Computed values

With MACE-MPA-0 (machine-learned potential), we obtain for Hf4S2Se3Te3 [P3m1] (remark: doubtful: it includes the strain energy of another functional's geometry) a formation energy per atom of -1.20 eV atom⁻¹. With SevenNet-l3i5 (machine-learned potential), we obtain for TiNbCoAl5 [P4/mmm] (remark: without LO-TO splitting) an ω_max(Γ) of 348 1/cm. With rVV10, we obtain for TiSc2PbO6 [R32] a mean atomic volume of 13.1 A^3/atom. With PET-OMat-S (machine-learned potential), we obtain for SnGe3 [P-3m1] a mean atomic volume of 27.0 A^3/atom. With DFT-PBE, we obtain for VGaC2 [P3m1] (+2% equibiaxial strain in (0001)) a calculated band-gap energy of 0.00 eV. With r2SCAN+D3(BJ), we obtain for Se3Cl2 [P21/c] (remark: doubtful) a harmonic average of the effective mass of holes over crystal directions of 1.243 m_0. With DFT-PBE, we obtain for ZnMgO2 [P3m1] (+3.6% equibiaxial strain in (0001)) a wavenumber of the lowest-lying optical phonon at the Brillouin zone centre (negative if imaginary) of 145.2 1/cm, an ε_∞ (isotropic average) of 3.893 and a mean long-wavelength refractive index of 1.973. With DFT-PBE, we obtain for NbZrSi2 [Pmmm] (at 2.5 GPa) (remark: without LO-TO splitting) an ω_max(Γ) of 391 1/cm. Calculations on Cu [Fm-3m] (at 16 GPa) with GFN1-xTB (tight binding) yield a mean atomic volume of 12.0 A^3/atom. Experimentally, Cu (Fm-3m) at ambient pressure has a volume of 11.60 Å³/atom (diffraction). Calculations on HgCd4Te5 [Imm2] with DFT-r2SCAN yield a mean atomic volume of 35.3 A^3/atom. Calculations on tin(II) oxide [Pmn21] with PBE0 yield a calculated band-gap energy of 2.83 eV. In experiments on SnO (P4/nmm), the band gap is 0.7 eV. Calculations on PtZrCaSrO6 [Pmmm] with DFT (LDA) (remark: doubtful) yield a DOS near E_F (about ±0.2 eV) of 0.249 states/eV per atom.